First-principles data

Formula	Space group	System	measured	Method	Remark	Volume [Å³/atom]
InGaAlAs₃	P3m1	(0001) in-plane biaxial strain of -4.5%	-	MACE-MPA-0 (machine-learned potential)	-	24
brookite titanium(IV) oxide	Pbca	-	volume 10.72 Å³/atom (diffraction)	GFN1-xTB (tight binding)	-	10
In4S3Te3	Cm	-2% biaxial strain in the (100) plane	-	PBE+D3(BJ)	-	26
rock-salt nickelous oxide	-	(001) in-plane biaxial strain of +1%	unstrained NiO (Fm-3m): volume 9.12 Å³/atom (diffraction)	MACE-MPA-0 (machine-learned potential)	not the ground state	10
Mg₂Cd₃Te₅	R3m	under uniaxial strain of -1% in the [0001] direction	-	DFT (PBEsol)	-	34
Be3AlPBi2	P-6m2	at 4 GPa	-	DFT (PBE)	-	19
SnGeSi₁₀	Cm	(100) in-plane biaxial strain of -2%	-	DFT (r2SCAN)	-	21
AgAlOSe	Pmm2	at 2 GPa	-	PBE+D3(BJ)	-	21
Sr2Tl2NP	Pmmm	-	-	DFT (r2SCAN)	-	28
MgCdGa4O8	F-43m	-2% uniaxial strain along [110]	-	GFN1-xTB (tight binding)	-	12
Ca₂TaTiO₆	Fm-3m	-	-	MACE-MPA-0 (machine-learned potential)	-	12
Ir3Ge7-type trimolybdenum heptaantimonide	-	under uniaxial strain of +1.5% in the [111] direction	-	PET-OMAD-S (machine-learned potential)	-	22